orthorhombic ZrTiGe2O8 in Immm, #71
functional: DFT-LDA
remark: doubtful: it includes the strain energy of another functional's geometry
formation enthalpy: -2.79 eV atom⁻¹

monoclinic manganese silicon nitride (MnSiN2) in Cm, #8
functional: DFT (PBEsol)
magnetization M: 0.00 μB/atom

trigonal Pt2Pd3Ge2Si3 in P3m1, #156, pressurized to 2.5 GPa
functional: r2SCAN meta-GGA
a-axis lattice constant: 3.662 Å
cell length c: 14.25 Å
density ρ: 9.420 g cm⁻³
average distance from each atom to its closest neighbor: 2.448 Å
minimum first-shell distance around Si: 2.307 Å
longest Si bond length in the first coordination shell: 2.806 Å

HgS in P63/mmc
functional: MACE-MPA-0 (machine-learned potential)
energy relative to the P63mc (form 1) phase: 254.7 meV atom⁻¹

orthorhombic Ba2TiSnO6 in Pmm2, #25
functional: HSE06 hybrid DFT
calculated minimum direct band gap: 4.086 eV

orthorhombic CaPbTi2O6 in Pmm2, #25
functional: SevenNet-l3i5 (machine-learned potential)
formation enthalpy: -2.72 eV atom⁻¹

cubic PrO2, pressurized to 4 GPa
functional: DFT (PBEsol)
average volume per atom: 12.5 Å3/atom
experiment: PrO2 (Fm-3m) at ambient pressure: volume 13.08 Å³/atom (diffraction)

orthorhombic PdTiSi2 in Pmn2_1, #31
functional: DFT (PBEsol)
electronic density of states near the Fermi level (within about 0.2 eV): 0.454 states/eV per atom

tetragonal HfZr3O8 in P-42m, #111, biaxially strained by +2% in the (001) plane
functional: DFT-LDA
elastic strain energy: 7.940 meV atom⁻¹
mean in-plane stress σ∥ (positive = tensile): 7.056 GPa

monoclinic Sc2CoGe2 in C2/m, #12
functional: DFT (PBE)
average volume per atom: 17.2 Å3/atom

cubic BaTiO3 in Pm-3m, at 3 GPa
functional: MACE-MPA-0 (machine-learned potential)
GH: 111.2 GPa
Young's modulus (Voigt–Reuss–Hill average): 278.2 GPa
C11: 309.3 GPa
C12: 124.2 GPa
C44: 125.8 GPa
experiment: BaTiO3 (P4mm) at ambient pressure: shear modulus 38 GPa (ceramic, 298 K, about 99% dense, ultrasonic); BaTiO3 (cubic, Pm-3m) at ambient pressure: Young's modulus 120 GPa (ceramic, above Tc), C11 214 GPa, C12 140 GPa, C44 108 GPa (single crystal, paraelectric phase)

3C-carborundum, biaxially strained by -1% in the (001) plane
functional: DFT (PBE)
calculated energy band gap: 1.27 eV
experiment: unstrained SiC (cubic, F-43m): band gap 2.39 eV (300 K)